{"compound": "BiAlO3", "space_group": "Pmc21", "method": "r2SCAN", "volume [Å³/atom]": 11.7}
{"compound": "Ca₂Sb", "space_group": "I4/mmm, No. 139", "expt.": "Ca2Sb (I4mm): volume 30.04 Å³/atom (diffraction)", "method": "r2SCAN+rVV10", "volume [Å³/atom]": 31.2}
{"compound": "Zr₃O", "space_group": "C2/m, No. 12", "expt.": "Zr3O (R-3c): volume 17.83 Å³/atom (diffraction)", "method": "r2SCAN", "volume [Å³/atom]": 17.9}
{"compound": "AlSi₂S", "space_group": "P3̄m1, No. 164", "method": "HSE06", "volume [Å³/atom]": 22.4}
{"compound": "MgV₁₀Cu₇", "space_group": "C2/m, No. 12", "method": "r2SCAN", "volume [Å³/atom]": 13.1}
{"compound": "Ba₁₅EuNi₁₆O₃₂", "space_group": "Pmm2, No. 25", "method": "r2SCAN+U", "volume [Å³/atom]": 15.6}
{"compound": "ZnSiSe", "space_group": "Pmn2₁, No. 31", "method": "r2SCAN", "volume [Å³/atom]": 21.9}
{"compound": "AgInTe2", "space_group": "P-4m2", "expt.": "AgInTe2 (I-42d): volume 33.02 Å³/atom (diffraction)", "method": "r2SCAN+rVV10", "volume [Å³/atom]": 33.4}
{"compound": "Li₂ZnSiSe₄", "space_group": "I4̄2m, No. 121", "method": "r2SCAN+rVV10", "volume [Å³/atom]": 22.1}
{"compound": "CsPaTeO₆", "space_group": "Imma, No. 74", "method": "r2SCAN", "volume [Å³/atom]": 17.8}
{"compound": "Cd2O(SO4)", "space_group": "C2/c", "method": "r2SCAN", "volume [Å³/atom]": 13.8}
{"compound": "Na₃Er₄CuPd₂₄O₃₂", "space_group": "R3, No. 146", "method": "PBEsol", "volume [Å³/atom]": 11.7}